Calculated properties

Formula	Space group	System	Theory	Average volume per atom [Å³/atom]	lab value
hafnium diantimonide	P4/nmm	-	HISS+SOC	23.8	HfSb2 (Pnnm): volume 24.00 Å³/atom (diffraction)
Hf4CF3	Pm-3m	-	PBEsol	13.3	-
TaPd	P4/nmm	-	HISS	16.2	-
YAlF₆	Fm-3m	(001) plane strained biaxially by -3%	LDA	14.3	-
ZrAlC₂	P4/mmm	-	r2SCAN	11.7	-
TlCu₃O₂	P2	external pressure of 10 GPa	r2SCAN+rVV10+SOC	12.7	-
TiTa5	P2/m	-	EAM (force field)	18.0	-
V₆IrAl	Pm-3	-	PBEsol	13.3	-